diopside (CaMgSi2O6) (space group C2/c)
functional: DFT (PBEsol)
energy of formation: -3.01 eV/atom
experimental value: formation enthalpy -3200.6 kJ/mol (diopside, 298 K, assessed for consistency with phase equilibria)

orthorhombic GaAlPSb (space group #25)
functional: PW91
remark: doubtful: it includes the strain energy of another functional's geometry
energy of formation: -0.30 eV/atom

rock salt RbI (space group #225)
functional: PBE+D3(BJ)
energy of formation: -1.82 eV/atom
experimental value: formation enthalpy -330 kJ/mol (298 K, thermochemical table)

monoclinic AuAsP2Se7 (space group #5)
functional: r2SCAN+rVV10
remark: doubtful: it includes the strain energy of another functional's geometry
energy of formation: 0.04 eV/atom